First-principles data

CaHfNb₂B₈ (Immm, no. 71) by HSEsol → mean atomic volume 9.6 Å³ per atom
Cu₃AsS₂Se₂ (C2, no. 5) by LDA → mean atomic volume 19.4 Å³ per atom
MgIn2Sc3Cu6 (Immm) by r2SCAN → mean atomic volume 16.1 Å³ per atom
Ba₂CaSnSe₃S (Pm, no. 6) by r2SCAN → mean atomic volume 31.0 Å³ per atom
NbPdAl (P6₃/mmc, no. 194) by optB86b-vdW → mean atomic volume 15.7 Å³ per atom
ordered Cd₀.₂₅Hg₀.₅Zn₀.₂₅S (Cm, no. 8) by Stillinger-Weber (force field) → mean atomic volume 23.6 Å³ per atom
ZnTl₂ (I4/mcm, no. 140) by HSE06 → mean atomic volume 25.4 Å³ per atom
K₂SnSe₃ (P-1, no. 2), -0.5% biaxial strain in the (001) plane by r2SCAN → mean atomic volume 33.7 Å³ per atom
CaAu2GaGe (I4mm) by optB86b-vdW → mean atomic volume 20.6 Å³ per atom
SrPtCuZn (R3m, no. 160), +2.4% uniaxial strain along [1-100] by r2SCAN → mean atomic volume 21.6 Å³ per atom
Ba₂SrNa (P4mm, no. 99) by vdW-DF3-opt1 → mean atomic volume 51.3 Å³ per atom
TaTiNb₄Si₄ (P4/m, no. 83) by PBEsol → mean atomic volume 15.4 Å³ per atom
MgBeGe₂P₄ (I-4, no. 82), -3.6% biaxial strain in the (001) plane by rSCAN → mean atomic volume 18.8 Å³ per atom
NbV2SiC4 (P3m1) by HSE06 → mean atomic volume 11.6 Å³ per atom
ScIrCoGa (F-43m) by r2SCAN → mean atomic volume 14.1 Å³ per atom
ScIn2AlN4 (Amm2), at 15 GPa by r2SCAN → mean atomic volume 12.8 Å³ per atom
Ga₄CO₄ (I-4, no. 82), +0.5% uniaxial strain along [110] by PET-MAD-S 1.6 (machine-learned potential) → mean atomic volume 12.9 Å³ per atom
Ga₄BP₅ (I-4m2, no. 119) by PBEsol → mean atomic volume 18.2 Å³ per atom
orthorhombic tridymite (SiO₂) (C222₁, no. 20), +2% biaxial strain in the (100) plane by rigid-ion Morse (force field) → mean atomic volume 15.9 Å³ per atom; vs measured: unstrained SiO2 (C2221): volume = 15.08 Å³/atom (diffraction)
MgAgAl (Imma, no. 74) by r2SCAN → mean atomic volume 18.1 Å³ per atom
BaMgSe₂ (Cmcm, no. 63) by PBEsol → mean atomic volume 28.8 Å³ per atom
NbTi₃Sb₂P₂ (P3m1, no. 156), +3% uniaxial strain along [0001] by r2SCAN → mean atomic volume 18.4 Å³ per atom
RbYIn₂F₆ (R3, no. 146), at 1.5 GPa by r2SCAN → mean atomic volume 19.4 Å³ per atom
L21 MnCo₂Sn, -3% biaxial strain in the (001) plane by r2SCAN → mean atomic volume 12.8 Å³ per atom; vs measured: unstrained MnCo2Sn (Fm-3m): volume = 13.57 Å³/atom (diffraction)